Compound  Space group  Theory  Formation enthalpy [eV/atom]  observed
ZrPd3  Pm-3m  r²SCAN  -0.82  ZrPd3 (P63/mmc): formation enthalpy -337.6 kJ/mol, or -0.8747 eV/atom (powder, direct synthesis calorimetry)
Mg2Zn2Mo5N9  P3m1  r²SCAN  -0.70  -